In experiments on SiO2 (P3221), the volume is 13.03 Å³/atom (diffraction). SiO₂ [C2] was studied in GGA-PBEsol, where its volume per atom equals 17.2 Å3/atom.
NiAgCu [I4mm] (at 3 GPa) was studied in rSCAN, where its volume per atom equals 12.7 Å3/atom.
In experiments on Al (Fm-3m), the volume is 16.41 Å³/atom (diffraction). Al [Fm-3m] was studied in rev-vdW-DF2, where its volume per atom equals 16.6 Å3/atom.
Within LDA, MoWS₃Se [P3m1] is found to have a volume per atom of 17.5 Å3/atom.
In₂GeSiO₇ [Cm] was studied in SevenNet-0 (machine-learned potential), where its volume per atom equals 12.9 Å3/atom.
Al₂Ag₂Co [R3̄m] (ferromagnetic) was studied in GGA-PBE, where its volume per atom equals 15.2 Å3/atom.
Ti₂SiGe [P2/m] was studied in GGA-PBEsol, where its volume per atom equals 14.8 Å3/atom.
When HgTe (F-43m) is measured, the volume is 33.85 Å³/atom (diffraction). wurtzite HgTe was studied in PET-MAD-S 1.6+D3(BJ) (machine-learned potential), where its volume per atom equals 34.9 Å3/atom.
Within GGA-PBEsol, Al6P5As [P3m1] (at 2 GPa) is found to have a volume per atom of 20.4 Å3/atom.
Within GGA-PBE, Fe4BiP [P4mm] is found to have a volume per atom of 14.4 Å3/atom.
AlB₅As₆ [Pm] was studied in GFN1-xTB (tight binding), where its volume per atom equals 14.4 Å3/atom.
When SiC (F-43m) at ambient pressure is measured, the volume is 10.35 Å³/atom (diffraction). 3C-SiC (under 5 GPa pressure) was studied in LDA, where its volume per atom equals 9.9 Å3/atom.